Computed values

lead(IV) fluoride (I41/a) by DFT (PBE) → calculated minimum direct band gap 1.55 eV
Fe2O(OH)2Cl2 (C2/m) by r2SCAN+rVV10 → calculated band gap 1.78 eV
CaNi2O4 (Imma) by r2SCAN+U → average volume per atom 11.2 Å3/atom
Ce3Pt2Sn3 (Cmcm) by r2SCAN meta-GGA → magnetic moment 0.00 Bohr magnetons per atom
La2LuAlO6 (R-3) by HSE06 hybrid DFT → calculated minimum direct band gap 6.34 eV, D_calc 7.51 g cm⁻³
PbTa2S2 (P-6m2) by r2SCAN+rVV10 (remark: the magnetic order is undecided) → magnetic moment 0.19 Bohr magnetons per atom
Cu2(PO4)F (C2/c) by r2SCAN meta-GGA → maximum spin polarization of the current over all directions 0.0 %, maximum altermagnetic spin splitting 0.00 eV, average altermagnetic spin splitting 0.000 eV, energy of the lowest non-altermagnetic order relative to the lowest altermagnetic order -2.1 meV per magnetic atom
GdBS3 (P-1) by r2SCAN meta-GGA → average volume per atom 21.2 Å3/atom
lithium zinc vanadate (I212121) by r2SCAN meta-GGA → D_calc 3.75 g cm⁻³, formation energy with respect to competing phases 17 meV per atom, E_coh 5.03 eV atom⁻¹ [measured: LiZnVO4 (spinel, Fd-3m): density 4.34 g/cm³ (high-pressure spinel form, X-ray density)]
La8Ni4Ga4I3 (P-6m2) by r2SCAN meta-GGA → D_calc 5.86 g cm⁻³, formation energy with respect to competing phases 32 meV per atom, E_coh 4.24 eV atom⁻¹, Fermi-level density of states 0.60 per eV per atom
NaNbSe2 (P-6m2) by r2SCAN+rVV10 → calculated band gap 0.58 eV
CdCl2-type CoCl2 (R-3m) by r2SCAN+rVV10 → average volume per atom 22.3 Å3/atom [measured: volume 21.09 Å³/atom (diffraction)]